Computed values

DFT (PBE) run on Ta2Ga3 (P4/m) finished: atomic volume = 16.5 Å³ per atom
vdW-DF-cx run on CdZnSe2 (R3m), +1% biaxial strain in the (0001) plane finished: atomic volume = 25.7 Å³ per atom
DFT (PBE) run on MnP-type nickel monosilicide (Pnma) finished: atomic volume = 12.2 Å³ per atom; vs measured: volume = 12.10 Å³/atom (diffraction)
DFT (PBE) run on HfZr2SiO8 (I-4), at 15 GPa finished: atomic volume = 10.2 Å³ per atom
vdW-DF-cx run on WMoP2As2 (Cm), +1% uniaxial strain along [001] finished: atomic volume = 16.1 Å³ per atom
DFT (PBEsol) run on Hf2VN3 (P-3m1), +1.2% biaxial strain in the (11-20) plane finished: atomic volume = 10.5 Å³ per atom
DFT (PBEsol) run on Au5CuSn6 (P-3m1) finished: atomic volume = 21.8 Å³ per atom
MACE-MPA-0 (machine-learned potential) run on MgAgAs-type ErNiSb, -2.25% biaxial strain in the (001) plane finished: atomic volume = 20.4 Å³ per atom; vs measured: unstrained ErNiSb (F-43m): volume = 20.55 Å³/atom (diffraction)
DFT (PBEsol) run on SnSi2 (Cm) finished: atomic volume = 24.3 Å³ per atom
DFT (r2SCAN) run on Fe3Si (triiron silicide) (Fm-3m) (remark: doubtful) finished: atomic volume = 11.3 Å³ per atom; vs measured: volume = 11.34 Å³/atom (diffraction)
DFT (PBEsol) run on BaPbH6 (R-3m) finished: atomic volume = 13.1 Å³ per atom
GFN1-xTB (tight binding) run on GaAl6SbAs6 (Cm) finished: atomic volume = 22.5 Å³ per atom
DFT (PBE) run on Y3AlN4 (P-43m) finished: atomic volume = 16.2 Å³ per atom
PET-MAD-S 1.6 (machine-learned potential) run on wurtzite indium phosphide (P63mc), at 1.5 GPa finished: atomic volume = 25.2 Å³ per atom; vs measured: InP (F-43m) at ambient pressure: volume = 25.27 Å³/atom (diffraction)
DFT (PBE) run on AuCuSn2 (R3) finished: atomic volume = 21.6 Å³ per atom
DFT (PBE) run on Ag2NiSn (Pmmn), at 10 GPa finished: atomic volume = 16.0 Å³ per atom
MACE-MPA-0 (machine-learned potential) run on FePtNi (P3m1) finished: atomic volume = 13.2 Å³ per atom
DFT (LDA) run on spinel cobalt orthotitanate (Fd-3m) (remark: doubtful) finished: atomic volume = 9.3 Å³ per atom
MACE-MPA-0 (machine-learned potential) run on BaSrPb2O6 (Pmma), Pmma order with 33% unlike pairs finished: atomic volume = 15.9 Å³ per atom
DFT (PBEsol) run on zinc-blende ZnS, +1.6% uniaxial strain along [111] finished: atomic volume = 19.4 Å³ per atom; vs measured: unstrained ZnS (F-43m): volume = 19.09 Å³/atom (diffraction)
DFT (r2SCAN) run on GeTi3O8 (P312) (remark: doubtful) finished: atomic volume = 23.0 Å³ per atom
PBE+D3(BJ) run on Hf2ZrS6 (R-3), +1% biaxial strain in the (0001) plane finished: atomic volume = 21.9 Å³ per atom
rigid-ion Morse (force field) run on rock-salt zinc oxide, -1% biaxial strain in the (110) plane finished: atomic volume = 8.9 Å³ per atom; vs measured: unstrained ZnO (P63mc): volume = 11.90 Å³/atom (293 K, diffraction)
PET-MAD-S 1.6 (machine-learned potential) run on HfRuP (P-62m) finished: atomic volume = 14.9 Å³ per atom
PET-OMat-S (machine-learned potential) run on Mn3ZnN (Pm-3m), -2% biaxial strain in the (001) plane finished: atomic volume = 10.7 Å³ per atom; vs measured: unstrained Mn3ZnN (Pm-3m): volume = 11.88 Å³/atom (diffraction)
DFT (PBEsol) run on Cs2PbSnI6 (P4/m), -2% biaxial strain in the (001) plane finished: atomic volume = 44.9 Å³ per atom
DFT (LDA) run on Ge2BiGaTe5 (P3m1), -4.5% biaxial strain in the (0001) plane finished: atomic volume = 26.1 Å³ per atom
DFT (PBE) run on GaAlSb2 (P-4m2) finished: atomic volume = 30.0 Å³ per atom
DFT (PBE) run on Sn3Ge3N8 (P-6), +2% biaxial strain in the (0001) plane finished: atomic volume = 15.2 Å³ per atom
rev-vdW-DF2 run on W3MoO8 (P-6m2) finished: atomic volume = 11.4 Å³ per atom
DFT (PBEsol) run on LaAs3O8 (Cm), at 3 GPa finished: atomic volume = 11.2 Å³ per atom
DFT (PBE) run on Ga4Al4N5P3 (Pm) finished: atomic volume = 14.4 Å³ per atom